{"compound": "orthorhombic ordered Hf2.5Ti0.5In", "space_group": "C222, No. 21", "method": "HSE06", "average volume per atom [A^3/atom]": 21}
{"compound": "tetragonal Au3Ag", "space_group": "I4/mmm, No. 139", "method": "PET-OMAD-S (machine-learned potential)", "average volume per atom [A^3/atom]": 17}
{"compound": "tetragonal SrRuIrAs2", "space_group": "I-4m2, No. 119", "method": "r²SCAN", "average volume per atom [A^3/atom]": 20}
{"compound": "cubic Rb2KIrF6", "space_group": "Fm-3m, No. 225", "method": "LDA", "average volume per atom [A^3/atom]": 17}
{"compound": "orthorhombic ordered Na0.8Cs0.2I", "space_group": "Immm, No. 71", "method": "PET-MAD-S 1.6 (machine-learned potential)", "average volume per atom [A^3/atom]": 39}
{"compound": "hexagonal Ta4Mo3", "space_group": "P6/mmm, No. 191", "method": "r²SCAN", "average volume per atom [A^3/atom]": 17}
{"compound": "NiTaO4", "space_group": "I-4m2", "method": "r²SCAN", "remark": "doubtful: a missing or small moment may come from starting with too little spin, or none", "average volume per atom [A^3/atom]": 11}
{"compound": "tetragonal Cs3AuBr2", "space_group": "I4/mmm, No. 139", "method": "r²SCAN", "average volume per atom [A^3/atom]": 49}
{"compound": "cubic VSi", "space_group": "P213, No. 198", "method": "LAK", "average volume per atom [A^3/atom]": 13}
{"compound": "KLiSe6At2", "space_group": "R3", "method": "HSE06", "average volume per atom [A^3/atom]": 41}
{"compound": "trigonal AlBiO4", "space_group": "P3121, No. 152", "method": "SevenNet-0 (machine-learned potential)", "average volume per atom [A^3/atom]": 16}
{"compound": "rhombohedral In4Al3As2Sb5", "space_group": "R3m, No. 160", "method": "CAM-B3LYP", "average volume per atom [A^3/atom]": 30}
{"compound": "TiN", "space_group": "P63/mmc", "system": "started as NiAs type", "method": "r²SCAN", "average volume per atom [A^3/atom]": 10, "measured": "TiN (Fm-3m): volume = 9.49 Å³/atom (diffraction)"}
{"compound": "Ta2Nb2AsP3", "space_group": "Cm", "method": "HSE03", "average volume per atom [A^3/atom]": 16}
{"compound": "NbNiAl", "space_group": "F-43m", "method": "TM", "average volume per atom [A^3/atom]": 16}
{"compound": "rhombohedral Ba2AuN", "space_group": "R-3m, No. 166", "method": "PBEsol", "average volume per atom [A^3/atom]": 27}
{"compound": "CoAl2", "space_group": "Fm-3m", "method": "LDA", "average volume per atom [A^3/atom]": 14}
{"compound": "Ni5Al", "space_group": "Cmmm", "method": "EAM (force field)", "average volume per atom [A^3/atom]": 12}
{"compound": "rock-salt gallium(III) nitride", "method": "r²SCAN", "average volume per atom [A^3/atom]": 9, "measured": "GaN (P63mc): volume = 11.52 Å³/atom (diffraction)"}
{"compound": "hexagonal trichloroborane (BCl3)", "space_group": "P63/m, No. 176", "system": "at 1 GPa", "method": "PBEsol+D3", "average volume per atom [A^3/atom]": 22, "measured": "BCl3 (P63/m) at ambient pressure: volume = 26.21 Å³/atom (diffraction)"}
{"compound": "tetragonal Lu3Zn2Ga", "space_group": "P4/mmm, No. 123", "method": "r²SCAN", "average volume per atom [A^3/atom]": 21}
{"compound": "tetragonal ordered Mo0.5W1.5Nb", "space_group": "P4/mmm, No. 123", "method": "HISS+SOC", "average volume per atom [A^3/atom]": 16}
{"compound": "monoclinic silver aluminum disulfide (AgAlS2)", "space_group": "C2/c, No. 15", "method": "HSE06", "remark": "doubtful: it relaxed to a cell whose proportions differ from the given one's by over 8%", "average volume per atom [A^3/atom]": 23, "measured": "AgAlS2 (P3m1): volume = 18.14 Å³/atom (diffraction)"}
{"compound": "monoclinic K2Li2TiSe4", "space_group": "C2/m, No. 12", "method": "PBEsol", "average volume per atom [A^3/atom]": 22}